Simulation summary

InCd2LiTe3Se (space group Cm)
functional: DFT-PBEsol
remark: doubtful
static dielectric constant ε_0: 10.8

GaLi2BS4 (space group I-4), at the lattice parameters of Li2ScBS4
functional: DFT-r2SCAN
static dielectric constant ε_0: 8.2

post-perovskite MgGeO3 (space group Cmcm), +2.25% uniaxial strain along [010]
functional: DFT-r2SCAN
static dielectric constant ε_0: 23.7
measured: unstrained MgGeO3 (Pbca): static permittivity = 6.8 (polycrystal, microwave dielectric measurement)

α-Al2SrO4
functional: DFT-r2SCAN
static dielectric constant ε_0: 8.8

Ca2AuO2Br (space group R-3m), -3% biaxial strain in the (0001) plane
functional: DFT-PBEsol
static dielectric constant ε_0: 8.8

RhLiS2 (space group P-3m1)
functional: DFT (LDA)
remark: doubtful
static dielectric constant ε_0: 19.4

BeNaAs (space group P63/mmc)
functional: r²SCAN+D3(BJ)
static dielectric constant ε_0: 10.6

KAsF4 (space group C2), ε_biax = +0.75% in the (001) plane
functional: DFT-r2SCAN
static dielectric constant ε_0: 6.2

Ba6Se3TeS2 (space group C2/m), ε_biax = -2% in the (001) plane
functional: DFT-PBEsol
static dielectric constant ε_0: 14.6

KYSSe (space group R3m)
functional: DFT-PBEsol
static dielectric constant ε_0: 12.2

MgZn5S2Se4 (space group Cm), -0.5% uniaxial strain along [001]
functional: DFT-r2SCAN
static dielectric constant ε_0: 8.6

NaInS2 (space group P-3m1)
functional: DFT-PBEsol
static dielectric constant ε_0: 14.0